Simulation summary

formula; symmetry; case; functional; remark; magnetic moment per atom [Bohr magnetons per atom]; measured
tetragonal K2CuFeBr6; P4/mmm, no. 123; -; AM05; -; 0.41; -
V2S3Te; P3m1; -; vdW-DF-cx; -; 0.21; -
Pb2TiMoO6; Fm-3m; -; r²SCAN; doubtful; 0.20; -
tetragonal Ba3ZrOsO7; I4mm, no. 107; -; GGA-PBEsol; -; 0.02; -
tetragonal Ba2RuNbO6; P4/mmm, no. 123; uniaxial [110] strain of +2%; WC; -; 0.10; -
HfCrN2; Imm2; on the lattice of HfMoN2; GGA-PBE; -; 0.50; -
CrOBr; -; two-dimensional crystal; PBE+U; -; 1.00; -
tetragonal K3Fe2NiF9; P4/mmm, no. 123; -; PBE+U; -; 0.40; -
tetragonal TiNiAl2; I4/mmm, no. 139; uniaxial [001] strain of +4.5%; r²SCAN; -; 0.46; -
orthorhombic KTiOSe; Pmm2, no. 25; -; LAK; -; 0.25; -
PdNi3; Cmmm; -; GGA-PBE; -; 0.59; Ni0.75Pd0.25 (alloy, Fm-3m): saturation moment per atom 0.59 μB
Li2CrSe2; P-4m2; -; r²SCAN+rVV10; -; 0.80; -
FeTe; -; two-dimensional crystal; r²SCAN; -; 1.25; -
trigonal Li6Ti2VF18; P-3, no. 147; -; r²SCAN; -; 0.04; -
orthorhombic Na3TlNi4F12; Amm2, no. 38; -; PBE+U; -; 0.00; -
trigonal FePd2; P-3m1, no. 164; -; rVV10; -; 1.21; -
monoclinic MnFe2Ni3; P2/m, no. 10; ε_biax = -2.25% in the (001) plane; GGA-PBEsol; -; 1.34; -
Sr3Cr2MnO9; P63/mmc; -; r²SCAN; -; 0.00; -
tetragonal Sr2TiCrO6; P4/mmm, no. 123; lattice fixed to that of Sr2ZrCrO6; GGA-PBEsol; -; 0.20; -
tetragonal ScMn2AlAs; I4mm, no. 107; lattice fixed to that of GdMn2AlAs; GGA-PBEsol; -; 0.83; -
tetragonal FeCo2Pd; P4/mmm, no. 123; lattice fixed to that of FeCo2Ni; GGA-PBEsol; -; 1.49; -
orthorhombic Cs2MnS2; Ibam, no. 72; -; GGA-PBEsol; -; 1.00; -
tetragonal AgNi; P4/mmm, no. 123; uniaxial [001] strain of +1.2%; GGA-PBEsol; -; 0.14; -
NaCoAsO4; R-3; -; r²SCAN; -; 0.43; -
Co3Ag3Al2; Fmmm; -; r²SCAN; -; 0.55; -
TiVO4; I-4m2; started as Imm2; LDA; -; 0.14; -
monoclinic Fe3CoNi8; P2/m, no. 10; uniaxial [001] strain of +2.25%, laterally clamped; GGA-PBE; -; 1.28; -
rhombohedral Sr3Mn2O8; R-3m, no. 166; -; HSE03; -; 0.31; -
MnS2; Pnma; -; LDA; -; 0.00; -
VSnSe2S2; P3m1; -1.5% uniaxial strain along [1-100]; LDA; -; 0.17; -
hexagonal ScFeGe; P-62m, no. 189; ε_biax = -1% in the (10-10) plane; GGA-PBE; doubtful; 0.59; -
cubic Fe3RhN; Pm-3m, no. 221; (111) plane strained biaxially by +1.6%, remaining dimensions unchanged; GGA-PBE; -; 1.54; unstrained Fe3RhN (Pm-3m): net moment 1.66 μB/atom (from the saturation magnetisation)